First-principles data

Formula, Symmetry, Case, Functional, Remark, Result, measured
Sr5MgZn2, Fmmm, "neutral magnesium vacancy, calculated in a cell of 32 atoms", r²SCAN, -, density of states within about 0.4 eV of the Fermi level 1.058 states/eV per atom, -
Sr2SnO4, P42/ncm, "Ru substituting for Sn, 1 in 4", DD-r2SCANH, doubtful, calculated widest gap near the Fermi level 3.503 eV, "undoped Sr2SnO4 (Cmce): optical gap 4.6 eV (roughly, at an unstated temperature, by optical absorption)"
Sr2Pt4GaAl3, P-4m2, "neutral Al vacancy (5-fold site), 30-atom cell, from the pure elements", r2SCAN+D3(BJ)-ATM, -, formation energy 2.3 eV, -
CaTl2Br4, C2/m, "(100) surface, 6.1 Å film", r²SCAN, -, electron affinity 2.7 eV, -
AuSnSb, P3m1, "neutral antimony vacancy, 27-atom cell, μi = μi(pure element)", PET-MAD-S 1.6 (machine-learned potential), -, formation energy 0.6 eV, -
AlInB4SbAs5, Cm, -, PBEsol, -, volume 18 Å³/atom, -
Ru3Pt3Ag4Cu4, P-1, -, HSE06, -, calculated band gap 0.0 eV, -
Nb4CrSi3, I4/mcm, -, PBEsol, -, density of states within about 0.4 eV of the Fermi level 0.652 states/eV per atom, -
BaGa4O7, C2/c, "N substituting for O (site 3 of 4), 1 in 14", HSE06, -, calculated widest gap near the Fermi level 2.888 eV; calculated gap between filled and empty levels 2.888 eV; net spin moment of the cell 1 μB; largest spin moment on one atom 0.683 μB, -
Cd4ZnS5, Imm2, "(100) surface, 8.1 Å film", PBEsol+D3(BJ), -, ionization energy 6.1 eV, -
CuAsO2, -, "neutral oxygen vacancy in a sheet, calculated in a cell of 32 atoms", HSE06, doubtful, ionization energy 5.1 eV, -
NaInSeTe, Cc, "neutral Se vacancy, 32-atom cell", r²SCAN, -, mean outward shift of the defect site's first shell of neighbours -0.312 Å; largest shift of a host atom 1.029 Å, -
ScHf4Rh5, P4/mmm, -, r²SCAN, -, volume 17 Å³/atom, -
KSn2I5, Fmmm, "substitutional indium impurity at the tin site, sublattice concentration 1/8", AM05, -, substitution energy 0.6 eV, -
ordered Cs0.2Rb0.8I(001) surface, Immm, 13.0 Å slab, optB88-vdW, -, ionization energy 5.3 eV, -
MgZn2N2(10-11) surface, P-3m1, 7.7 Å slab, r²SCAN, -, electron affinity 3.3 eV, -
V3Zn3Al, P63/m, "(0001) surface, 4.3 Å film", r²SCAN, -, density of states within about 0.2 eV of the Fermi level 0.917 states/eV per atom, -
NbIrIn(10-10) surface, P-62m, 20.0 Å slab, r2SCAN+D3(BJ)+SOC, -, work function 4.4 eV, -
Ta4CuGa, I422, -, SG4, -, density of states within about 0.4 eV of the Fermi level 0.717 states/eV per atom, -
Be2Hf, P6/mmm, "(11-20) surface, 5.6 Å film", r²SCAN, -, work function 4.4 eV, -
CsAlTe2, C2, "Sb substituting for Te (4-fold site), 1 in 16", HSE06, doubtful, calculated widest gap near the Fermi level 1.341 eV, -
Ti3Ta2C4, C2/m, "substitutional niobium impurity at the tantalum site, sublattice concentration 1/6", LDA, doubtful: it includes the strain energy of another functional's geometry, substitution energy 0.1 eV, -
Ta6Mo6S11NSe12, -, sheet, mBEEF, doubtful, work function 6.1 eV, -
double perovskite Ca2ScOsO6(010) surface, -, 11.2 Å slab, r²SCAN, not the ground state, largest spin moment on one atom 1.574 μB, -